monoclinic TaTe2 [#12]
functional: r²SCAN+D3(BJ)
average volume per atom: 27 Å3/atom
observed: volume = 26.32 Å³/atom (diffraction)

InIrZrMg [#216]
functional: DFT-PBEsol
formation enthalpy: -0.5 eV atom⁻¹

Cu2PtIr3 [#99]
functional: DFT (r2SCAN)
mean density of states in a window of roughly ±0.2 eV centred on E_F: 0.992 states/eV per atom

L12 AlNi3, under biaxial strain of -1% in the (001) plane
functional: EAM (force field)
energy relative to the unstrained structure: 1.203 meV/atom
average in-plane stress (tensile positive): -1.727 GPa

ZnNi8 [#139], -2% [110] uniaxial strain
functional: PBEsol+DMFT
largest lasting magnetic moment of any d shell in the paramagnetic regime: 0.270 μ_B
largest equal-time local magnetic moment of any d shell: 1.022 μ_B
quasiparticle mass renormalisation: 2.124

beta-FeSi2, +3% biaxial strain in (100), no Poisson relaxation
functional: PBEsol0
calculated bandgap energy: 2.2 eV
observed: unstrained FeSi2 (Cmce): band gap = 0.88 eV (thermal gap extrapolated to 0 K, intrinsic range, resistivity vs temperature)

Ti3N [P6322]
functional: MACE-MPA-0 (machine-learned potential)
polycrystalline shear modulus in the Voigt-Reuss-Hill approximation: 66.61 GPa
Young's modulus E in the Hill approximation: 172.0 GPa
elastic tensor component C11: 219.4 GPa
elastic tensor component C12: 101.9 GPa
elastic tensor component C13: 80.15 GPa
elastic tensor component C33: 273.6 GPa

half-Heusler BiNiEr
functional: MACE-MPA-0 (machine-learned potential)
average volume per atom: 22 Å3/atom

Al2La2SrGe4 [#1], P1 ordering
functional: PET-MAD-S 1.6 (machine-learned potential)
average volume per atom: 24 Å3/atom

AgCo2Nb [#123], P4/mmm site ordering, fraction of unlike pairs = 33%
functional: RPA@r²SCAN
configurational energy (Fm-3m ordering taken as zero): -13.13 meV/atom

BiAg3Te4 [#12]
functional: DFT-PBEsol
calculated bandgap energy: 0.0 eV

PtCu15 [P-6m2]
functional: optPBE-vdW
calculated bandgap energy: 0.0 eV

NiRuSi [#129], in the PtNiSi lattice
functional: rMS-RPBEl
calculated bandgap energy: 0.0 eV

RuTiBaO6 [#162]
functional: DFT (r2SCAN)
mean density of states in a window of roughly ±0.4 eV centred on E_F: 0.775 states/eV per atom
configurational energy (P312 ordering taken as zero): 94.68 meV/atom

GaBN2 [#156], under biaxial strain of -1% in the (0001) plane
functional: SCAN
average volume per atom: 9 Å3/atom

Zn3Be2MgTe6 [#156]
functional: SevenNet-l3i5 (machine-learned potential)
elastic tensor component C44: 15.99 GPa
VRH Poisson's ratio: 0.306
longitudinal sound velocity v_l (polycrystalline): 3.728 km/s
v_t (polycrystal): 1.969 km/s
Θ_D (elastic): 215.1 K

Cd3Ir2Sc3 [#189]
functional: MS-B86bl
mean density of states in a window of roughly ±0.2 eV centred on E_F: 0.644 states/eV per atom

Ag3Cd [#12]
functional: DFT (r2SCAN)
smallest separation between any silver atom and another atom: 2.908 Å

GaZnCo2Pt2Hf2 [#115], +2.25% [110] uniaxial strain
functional: DFT-PBEsol
mean density of states in a window of roughly ±0.2 eV centred on E_F: 0.581 states/eV per atom
spin polarization near the Fermi level: -7.58 %
maximum local spin moment: 0.852 μ_B
energy relative to the unstrained structure: -2.423 meV/atom
σ_uniaxial (tensile > 0): -1.867 GPa

CuFe2Ba3O8 [#47]
functional: DFT (r2SCAN)
average volume per atom: 13 Å3/atom

HfMoWN3 [Imm2]
functional: PET-OMat-S (machine-learned potential)
average volume per atom: 11 Å3/atom

Zn2MgCl6 [#12], under biaxial strain of -2.25% in the (001) plane
functional: PBE0
calculated bandgap energy: 6.7 eV

Sc5Sb4Se [#87], in the Sc5Sb4Te lattice
functional: HSEsol
calculated bandgap energy: 0.0 eV

SnClI [#62], uniaxial strain ∥ [010]: +1%, transverse dimensions constant
functional: HSE06@PBE
calculated bandgap energy: 3.1 eV